Simulation summary

[rVV10] Ge3S2Se4 (space group P3m1): DOS within ~0.2 eV of E_F = 0.289 states/eV per atom, G_VRH = 16.26 GPa, Hill-averaged Young's modulus = 42.75 GPa, C11 = 102.7 GPa, C12 = 42.91 GPa, C13 = 21.01 GPa
[PBEsol on HSE06 bands + SOC] Al3AsSb2 (space group P3m1), pressure: 1 GPa: mean mobility of electrons over crystal directions at 300 K = 2548 cm²/Vs, basal-plane electron mobility at 300 K = 2815 cm²/Vs, c-axis electron mobility μ_n (300 K) = 2013 cm²/Vs, hole mobility at 300 K averaged over x, y and z = 790.6 cm²/Vs, mobility of holes parallel to the basal plane at T = 300 K = 1092 cm²/Vs, hole mobility μ_h along [001] at 300 K = 187.4 cm²/Vs
[r2SCAN] Al4NbTi3 (space group C2/m): mean bond length between the Nb site and its 12 nearest neighbours = 2.845 angstrom
[HISS] In2MnSc3 (space group P4/mmm): magnetization M = 0.62 μB/atom
[HSE06] Be2Cd2SeTe3 (space group Amm2): theoretical electronic band gap = 1.85 eV
[HSE06] AuNi7 (space group Fm-3m) (remark: doubtful): G_VRH = 114.6 GPa, Hill-averaged Young's modulus = 276.9 GPa, C11 = 212.6 GPa, C12 = 130.9 GPa, C44 = 221.3 GPa, VRH Poisson's ratio = 0.208
[PBEsol] Au2In (space group I4/mmm): softest optical mode frequency at q = 0 (negative if unstable) = 83.24 cm^-1, ρ_ph(300 K) in the ab plane = 7.787 μΩ-cm, ρ_c (phonon-limited, 300 K) = 8.194 μΩ-cm, electron-phonon interaction constant lambda = 0.426, electron mean free path (EMFP) at 300 K = 12.45 nm
[PBEsol] Be2S3Te2Zn3 (space group R3m): softest optical mode frequency at q = 0 (negative if unstable) = 38.26 cm^-1
[PBEsol] GeSi3TaW (space group P4mm): softest optical mode frequency at q = 0 (negative if unstable) = 136.5 cm^-1
[r2SCAN] Cs4BeBi2 (space group R-3m): conduction-band effective mass = 0.27 m_0
[MACE-MPA-0 (machine-learned potential)] Nb2Cr3Co (space group R-3m): C44 = 71.14 GPa, VRH Poisson's ratio = 0.332, longitudinal wave velocity of the polycrystalline aggregate = 5.965 km s⁻¹, transverse sound velocity v_t of the polycrystalline aggregate = 2.990 km s⁻¹, θ_D from the mean sound velocity = 417.5 K
[PET-MAD-S 1.6+D3(BJ) (machine-learned potential)] AgAl2CuSe4 (space group I-4) (remark: without LO-TO splitting): highest optical phonon frequency at Γ = 369 cm^-1
[r2SCAN] AsIn4N2P (space group Pmm2): softest optical mode frequency at q = 0 (negative if unstable) = 61.76 cm^-1
[LDA] CoCuNi2 (space group P4/mmm): magnetization M = 0.66 μB/atom
[PBEsol] MgYZn2Hg (space group I-4m2): enthalpy of formation = -0.33 eV atom⁻¹
[MACE-MPA-0 (machine-learned potential)] ordered Y2Hf0.5Zr0.5Zn3 (space group C2/m): average volume per atom = 21.1 A^3/atom
[r2SCAN] AgCuSe4SnZn (space group I-4): average volume per atom = 24.7 A^3/atom
[LDA] AlGa2Y6Zn3 (space group Immm): DOS within ~0.4 eV of E_F = 0.664 states/eV per atom
[r2SCAN] AcCsSeTe (space group R3m): theoretical electronic band gap = 2.39 eV
[PBEsol] Ag2HgSnSTe3 (space group Cm), at 2 GPa (remark: without LO-TO splitting): highest optical phonon frequency at Γ = 305 cm^-1
[RS-DDH] YLuNb2O8 (space group C2): theoretical electronic band gap = 5.82 eV
[r²SCAN+rVV10] ordered GeS0.25Se1.75 (space group P3m1): DOS within ~0.4 eV of E_F = 0.208 states/eV per atom
[OFR2] CdLa3O (space group Pm-3m), uniaxially strained by +1% along [110] (remark: doubtful): DOS within ~0.2 eV of E_F = 0.659 states/eV per atom
[r²SCAN+SOC] Ba3Lu4O9 (space group R32), shear strain of +5.4% between the [11-20] and [1-100] directions: theoretical minimum direct band gap = 3.409 eV [lab value: unstrained Ba3Lu4O9 (R3): band gap 5.64 eV (powder, diffuse reflectance)]